First-principles data

* CdI2-type stannic selenide, freestanding sheet, layer count 2: LDA hole eff. mass (directional harmonic avg.) 0.304 m_0
* Al4NP3, freestanding sheet: RPBE calculated energy band gap 1.2 eV
* tungsten silicide, (001) thin film, ca. 8 Å thick: GGA-PBEsol work function 4.5 eV
* Au (space group Fm-3m), (111) surface, 7.1 Å film: revPBE specific surface energy 0.9 J/m^2; vs experimental value: Au (fcc, Fm-3m): mean surface energy 1.4 J/m²
* GeNi2Pd2Si3 (space group Pm, No. 6), neutral vacancy on the Si sublattice (site 3 of 3), supercell size: 32 atoms: GGA-PBE average outward relaxation of the first-neighbor shell around the defect 0.015 Å, largest displacement of a host atom 0.213 Å
* Bi, (11-20) film, about 12 Å thick: GGA-PBEsol work function 4.3 eV
* NbO5Ta (space group P2/m, No. 10), N replacing O (site 2 of 6), 1-in-20 replacement: r²SCAN (remark: doubtful: it includes the strain energy of another functional's geometry) substitution energy E_sub 4.9 eV
* C2GeSi (space group P-4m2, No. 115), neutral vacancy on the C sublattice (next to 4 Ge), 32-atom supercell, elemental reference states: PET-OMat-S (machine-learned potential) formation energy E_f 1.7 eV
* sillimanite (Al2O5Si): GGA-PBE calculated widest gap in the density of states around E_F 4.952 eV, calculated gap between the highest occupied and lowest unoccupied levels 4.952 eV; vs experimental value: band gap 9.1 eV (single crystal, XPS valence edge plus core-level electron energy loss onset)
* silver metaantimonate (space group Fd-3m, No. 227), Sn replacing Sb, 1-in-8 replacement: SevenNet-l3i5 (machine-learned potential) substitution energy E_sub 0.4 eV
* ε-GaTe (space group P-6m2), sheet, 3 layers: LDA ionization potential 4.8 eV; vs experimental value: GaTe (C2/m): ionisation energy 4.95 eV
* Janus SnSSe (space group P3m1), sheet, 1 layer: HSE06 (remark: doubtful) conduction band minimum below the vacuum level 4.9 eV
* (001) B33 NiZr surface, film thickness 10.1 Å: GGA-PBE density of states within about 0.2 eV of the Fermi energy 0.850 states/eV per atom
* (001) rocksalt muriate of potash surface, film thickness 6.2 Å: GGA-PBEsol conduction band minimum below the vacuum level 1.2 eV; vs experimental value: KCl (Fm-3m): electron affinity 0.6 eV (published photoelectric threshold minus luminescence-excitation gap)
* LuO8Ta2Y (space group P2, No. 3), Ti replacing Ta (site 2 of 2), 1-in-4 replacement: MS2 (remark: doubtful: it includes the strain energy of another functional's geometry) substitution energy E_sub 2.1 eV
* (100) MoSi4W surface (space group C2/m, No. 12), film thickness 4.1 Å: GGA-PBE work function 4.7 eV